HSE06@PBE gives wurtzite ZnTe (P6₃mc) a calculated band gap of 1.92 eV. Experiment gives ZnTe (P63mc) a band gap of 2.3 eV (nanostructure, micro-photoluminescence of single nanowires at room temperature).

PBEsol predicts that FeCo2Si6 (P-3m1) (+1% uniaxial strain along [0001]) has a near-Fermi-level density of states (DOS, window half-width ≈ 0.2 eV) of 0.521 states/eV per atom, a strain energy of 0.655 meV per atom and a σ (uniaxial, tension positive) of 1.746 GPa.

RPBE+SOC predicts that nickeline (NiAs) (P6₃/mmc) (under biaxial strain of -1.6% in the (0001) plane) has a near-Fermi-level density of states (DOS, window half-width ≈ 0.2 eV) of 0.541 states/eV per atom.

SevenNet-l3i5 (machine-learned potential) predicts that LaScGa₂O₆ (I4̄2m) has an E_f of -2.53 eV per atom.

HSE06@PBE gives Hf₂ZrSSe₅ (P3m1) (under biaxial strain of +1.5% in the (0001) plane) a calculated lowest direct bandgap of 1.886 eV.

LAK gives Fe₂CoPdNi₄ (C2/m) (uniaxially strained by +1.5% along [010]) a magnetic moment of 1.43 μ_B/atom.

PET-MAD-S 1.6 (machine-learned potential) predicts that PbGe₃ (P3m1) has a lowest optical phonon frequency at Γ (imaginary shown as negative) of 28.08 cm-1.

PET-OMat-S (machine-learned potential) predicts that Zn3InAlO6 (R3m) (+1% biaxial strain in the (0001) plane) has a V/N of 12.1 A^3/atom.

PBE predicts that Na₂SnPbI₆ (P4/mmm) has a hole effective mass (harmonic mean over directions) of 0.058 mₑ.

PET-OMat-S (machine-learned potential) gives TiPtSi (F4̄3m) a V/N of 17.1 A^3/atom.

PBE gives MoReTe4 (P-6m2) (at 6 GPa) a near-Fermi-level density of states (DOS, window half-width ≈ 0.2 eV) of 0.595 states/eV per atom.

PBE gives Cu₅Pt₃ (P6̄m2) a V/N of 14.3 A^3/atom.

PBE+U predicts that Eu₂IrZn₃ (P6₃/mmc) has a lattice constant a of 5.666 Å and a c-axis length of 8.958 Å.

PBEsol predicts that Ti₂VMoSi₈ (C222) (+4.5% shear deformation between [100] and [001]) has a calculated band gap of 0.00 eV.

GFN1-xTB (tight binding) predicts that Al₃P₂As (Imm2) (+2% axial strain along [001] at fixed cross-section) has a strain energy of 2.657 meV per atom and a σ (uniaxial, tension positive) of 1.959 GPa.

PBEsol predicts that HfNb2O6 (P-3m1) has an E_f of -2.85 eV per atom.